Computed values

1. Gd3MgCd12 [P-6m2, #187]: r2SCAN formation enthalpy -0.22 eV atom⁻¹
2. thiourea (CH4N2S) phase VI [Pnma, #62]: HSE06+D3 mean atomic volume 10.7 Å³ per atom
3. K2MoOCl5 [I4mm, #107]: HSE06 theoretical bandgap 2.62 eV
4. C3S8 [P-1, #2], 1.5 GPa: HSE06+D3(BJ) mean atomic volume 18.3 Å³ per atom [experiment: C3S8 (P-1) at ambient pressure: volume = 20.98 Å³/atom (diffraction)]
5. 8H-SiC, -2.4% biaxial strain parallel to (11-20), zero out-of-plane strain: WC harmonic mean of the directional hole effective masses 0.595 m₀ [experiment: unstrained SiC (phase not stated): hole mass = 1 m_e]
6. YScSe [P4/nmm, #129], -1.6% (001) biaxial strain: r2SCAN density of states within about 0.2 eV of the Fermi energy 0.738 states/eV per atom, energy difference ΔE with respect to the unstrained lattice 6.418 meV/atom, half-trace of the in-plane stress tensor (compression negative) -2.962 GPa
7. GaAl6NAs6 [Cm, #8], -1.2% uniaxial deformation along [100]: HSE06 theoretical Eg^dir 1.156 eV
8. SnO2 [P6222, #180]: r2SCAN (remark: doubtful) harmonic mean of the directional hole effective masses 6.465 m₀